potassium triniobate [P2_1/c] by r²SCAN -> volume 13.3 Å³ per atom [observed: KNb3O8 (Cmcm): volume 14.91 Å³/atom (diffraction)]
Cu2MgSnTe4 [I-42m] by r²SCAN+rVV10 -> calculated least direct gap 0.37 eV